First-principles data

With optB86b-vdW, we obtain for the point defect Zr_{Ti} (next to 3 S and 3 Se) in trigonal TiSnS3Se (space group No. 156) (1 in every 6 substituted) (remark: doubtful: it includes the strain energy of another functional's geometry) an energy of substitution of -0.79 eV.

Calculations on monoclinic ordered Sn0.5Si0.5O2 (space group No. 5) with PBE+D3(BJ) yield an average volume per atom of 17.3 Å³/atom.

Calculations on a (11-20) slab of hexagonal FeSb (space group No. 194) (slab thickness = 6.0 Å) with PBE yield a surface energy γ of 1.27 J/m^2.

With PBE, we obtain for the point defect Al_{C} in rhombohedral Si7C (space group No. 146) (1 in every 4 substituted) a density of states within about 0.4 eV of the Fermi energy of 0.186 states/eV per atom.

With PBE, we obtain for a (11-20) slab of trigonal GaAl2As3 (space group No. 156) (slab thickness = 4.0 Å) (remark: doubtful: it includes the strain energy of another functional's geometry) a surface energy γ of 0.57 J/m^2.

Calculations on the point defect In_{Ge} (next to 5 Ge and 5 W) in orthorhombic WGeSi (space group No. 38) (1 in every 8 substituted) with PW91 yield a density of states within about 0.4 eV of the Fermi energy of 0.235 states/eV per atom.

Calculations on the point defect Se_{Sb}^0 (6-fold site) in rhombohedral Sb2SSeTe (space group No. 160) (supercell of 35 atoms) with PBE+D3(BJ) yield a mean radial displacement of the defect's first coordination shell (positive outward) of -0.077 angstrom and a largest atomic shift in the host crystal of 0.129 angstrom.

With SevenNet-l3i5 (machine-learned potential), we obtain for CaHF (space group F-43m) an average volume per atom of 13.6 Å³/atom.

With PBE, we obtain for a (010) slab of orthorhombic Ru2Pt (space group No. 71) (slab thickness = 7.6 Å) a density of states within about 0.2 eV of the Fermi energy of 1.472 states/eV per atom.

Calculations on a sheet of 2H-WS2 (space group P63/mmc) (1 layer) with r²SCAN yield a reciprocal of the direction-averaged inverse hole effective mass of 0.411 mₑ.

With PBEsol, we obtain for a (001) slab of cubic Fe (space group No. 225) (slab thickness = 5.5 Å) a net magnetization of 2.53 Bohr magnetons per atom.

With MACE-MPA-0 (machine-learned potential), we obtain for orthorhombic GeTiO4 (space group No. 47) an average volume per atom of 10.2 Å³/atom.

With PBE0, we obtain for the point defect F_{i}^0 in cubic ordered Na0.5Li1.5S (space group No. 227) (supercell of 24 atoms) a calculated largest gap near EF of 4.126 eV, a calculated ε(lowest unoccupied) − ε(highest occupied) of 0.000 eV, a net magnetic moment of the simulation cell (spin only) of 1 Bohr magnetons and a max. atomic spin moment ms of 0.128 Bohr magnetons.

With PBE, we obtain for the (10-10) surface of ZrTi2N3 (space group P-3m1) (8.0 Å film) a density of states within about 0.2 eV of the Fermi energy of 0.539 states/eV per atom.

Calculations on the (11-20) surface of PdPtTe2 (space group R3m) (8.0 Å film) with PBE yield a work function of 4.79 eV.

With PBE+D3(BJ), we obtain for a (110) slab of tetragonal CuAlTe2 (space group No. 122) (slab thickness = 10.8 Å) an ionisation energy of 5.00 eV.

With PBEsol, we obtain for a (010) slab of monoclinic ordered Sn0.5Ge0.5S (space group No. 8) (slab thickness = 7.7 Å) an electron affinity (EA) of 3.85 eV.

With PBE+D3, we obtain for the point defect Se_{Ga}^0 (next to 1 Ga and 3 Te) in a sheet of ordered GaTe0.5Se0.5 (supercell of 64 atoms) a net magnetic moment of the simulation cell (spin only) of 1 Bohr magnetons and a max. atomic spin moment ms of 0.342 Bohr magnetons.

With PBE, we obtain for a (11-20) slab of hexagonal Ti2OS2 (space group No. 187) (slab thickness = 5.0 Å) a work function of 4.22 eV.

Calculations on a (100) slab of monoclinic InScO3 (space group No. 12) (slab thickness = 23.0 Å) with PBEsol yield an ionisation energy of 6.20 eV.

Calculations on cubic SrPb3 (space group No. 221) with r²SCAN yield a unit-cell edge length a of 5.015 angstrom, a mass per unit volume of 9.339 g/cm3, a mean nearest-neighbour distance of 3.546 angstrom and a mean separation ⟨d⟩ between strontium and its 12 closest neighbors of 3.546 angstrom.

As measured, bulk LaPtGe (I41md) has a band gap of 0 eV (a metal, no gap). With r2SCAN+rVV10, we obtain for a (110) slab of tetragonal LaPtGe (space group No. 109) (slab thickness = 4.6 Å) a calculated energy band gap of 0.00 eV.

With PBEsol, we obtain for a (11-20)-oriented film of MgAl2Si2 (thickness: approx. 8 Å, indexing: ordered cell) a density of states within about 0.2 eV of the Fermi energy of 0.126 states/eV per atom.

Calculations on the (11-20) surface of PtCoO2 (space group R-3m) (7.0 Å film) with PBEsol yield a density of states within about 0.2 eV of the Fermi energy of 0.587 states/eV per atom.

With PBE, we obtain for a neutral Sn-on-Si antisite in Sn3SiGe4 (space group P3m1) (32-atom cell, from the pure elements) an E_form of 0.13 eV.

Calculations on the point defect As_{S} (next to 3 Ti) in trigonal ZrTiS2Se2 (space group No. 156) (1 in every 8 substituted) with r2SCAN+D3(BJ) (remark: doubtful) yield an energy of substitution of 2.21 eV.

Calculations on the point defect Cd_{i}^0 in trigonal Cd3S2Se (space group No. 156) (supercell of 24 atoms) with r2SCAN+rVV10 (remark: doubtful) yield a net magnetic moment of the simulation cell (spin only) of 0.000 Bohr magnetons.

Calculations on a (10-10) slab of trigonal TiMoN2 (space group No. 164) (slab thickness = 4.9 Å) with LDA yield a density of states within about 0.2 eV of the Fermi energy of 0.522 states/eV per atom.

Calculations on tetragonal LuScAs2 (space group No. 123) with PET-MAD-S 1.6 (machine-learned potential) yield an average volume per atom of 21.6 Å³/atom.

Calculations on a (100) slab of tetragonal Sr2TiSnO6 (space group No. 87) (slab thickness = 11.2 Å) with PBEsol yield a surface energy γ of 1.13 J/m^2.

With r²SCAN, we obtain for Al6P2Sb3As (space group Cm) an energy of mixing ΔE_mix (reference states: Al3PAs2 and Al3PSb2, both in space group Cm) of 10.82 meV per atom.

Calculations on the point defect Ge_{i}^0 in orthorhombic Si4CGe3 (space group No. 38) (supercell of 32 atoms) with GFN1-xTB (tight binding) yield a density of states within about 0.4 eV of the Fermi energy of 0.101 states/eV per atom.